Calculated properties

When scandium tantalum oxide (ScTaO4) [P21/c, No. 14] is calculated with HSE06, the theoretical band gap is 4.24 eV.
We ran LDA on potassium tantalum oxide (KTaO3) [Pm-3m, No. 221] and found that its theoretical band gap is 2.12 eV. Measurements on it find a band gap of 3.5 eV (n-type).
When NbRh2Al3 intermetallic [P4/mmm, No. 123] (+1% biaxial strain in the (001) plane) is calculated with HSE06, the theoretical band gap is 0.00 eV.
When FePd [I41/amd] (+1% biaxial strain in the (001) plane) is calculated with LDA, the theoretical band gap is 0.00 eV.
When VMo2 intermetallic [P-3m1, No. 164] is calculated with HSE06, the theoretical band gap is 0.00 eV.
When Al2O4Zn spinel (-3% biaxial strain in the (110) plane, other dimensions held) is calculated with PBEsol, the theoretical band gap is 4.30 eV.
We ran HSE06 on GeSbScTe4 [R3m, No. 160] (+3% biaxial strain in the (0001) plane) and found that its theoretical band gap is 0.48 eV.
We ran RS-DDH on PSi [C2/m, No. 12] and found that its theoretical band gap is 1.63 eV. In experiments on PSi (Cmc21), the band gap is 1.71 eV.
When magnesium silver tin selenide (MgAg2SnSe4) [I-42m, No. 121] is calculated with HSE06, the theoretical band gap is 1.02 eV.
When RbAu [Fm-3m] is calculated with ωB97X, the theoretical band gap is 6.32 eV.
When FeRhPt4 [Amm2] is calculated with LDA, the theoretical band gap is 0.00 eV.
We ran HSE06 on K3H2F [I4/mmm] and found that its theoretical band gap is 5.08 eV.
When YAgS2 [P2/m] is calculated with HISS, the theoretical band gap is 3.47 eV.
When Cd5ZnTe6 [P3m1] is calculated with GW (G0W0 from r2SCAN), the theoretical band gap is 1.66 eV.
We ran HSE06 on ordered Mg0.5Zn0.5Pd [Cmmm, No. 65] and found that its theoretical band gap is 0.00 eV.
We ran HSE06 on ordered Sn0.5Si2.5N4 [Pm, No. 6] and found that its theoretical band gap is 4.56 eV.
We ran r2SCAN on ScBiO3 [Cc] (-1.5% biaxial strain in the (001) plane) and found that its theoretical band gap is 3.20 eV.
We ran LDA on tantalum tungsten arsenide (Ta3WAs4) [C2, No. 5] and found that its theoretical band gap is 0.00 eV.
When AlSSi [R-3m, No. 166] (+1.5% biaxial strain in the (0001) plane, other dimensions held) is calculated with DD-PBE0, the theoretical band gap is 1.92 eV.
We ran HSE06 on Al5BN6 [P31m, No. 157] and found that its theoretical band gap is 6.00 eV.
We ran HSE06 on SnGe [P-3m1] (at 2 GPa) and found that its theoretical band gap is 0.00 eV.
We ran HSE06 on AsCa2Cu2P [P-6m2, No. 187] (+0.8% uniaxial strain along [1-100]) and found that its theoretical band gap is 0.60 eV.
We ran HISS on gallium aluminum arsenide (Ga2AlAs3) [Cmc21, No. 36] and found that its theoretical band gap is 2.06 eV.
When cesium silver rhodium chloride (Cs2AgRhCl6) [Fm-3m, No. 225] (on the lattice of Cs2KRhCl6) is calculated with HSE06, the theoretical band gap is 2.30 eV.
We ran HSE06 on AgCuGeS2Te [P1, No. 1] and found that its theoretical band gap is 1.18 eV.
We ran HISS on AlInGa2P3As [Cm] and found that its theoretical band gap is 2.36 eV.
When silver copper cobalt oxide (AgCuCo2O4) [P-6m2, No. 187] is calculated with PBEsol, the theoretical band gap is 0.32 eV.
When barium zinc oxide (BaZnO2) [Cmcm, No. 63] (+2% biaxial strain in the (010) plane) is calculated with DD-r2SCANH, the theoretical band gap is 4.81 eV.
When Ta3Nb5Pt2 [Amm2] is calculated with HSE06, the theoretical band gap is 0.00 eV.
We ran N12 on barium manganese gallium germanide (BaMnGa2Ge) [P4/mmm, No. 123] and found that its theoretical band gap is 0.00 eV.
We ran HSE06 on niobium tantalum titanium silicide (Nb2TaTiSi2) [Immm, No. 71] and found that its theoretical band gap is 0.00 eV.
When HgMg3SeTe3 [Pm, No. 6] is calculated with r2SCAN+SOC, the theoretical band gap is 0.97 eV.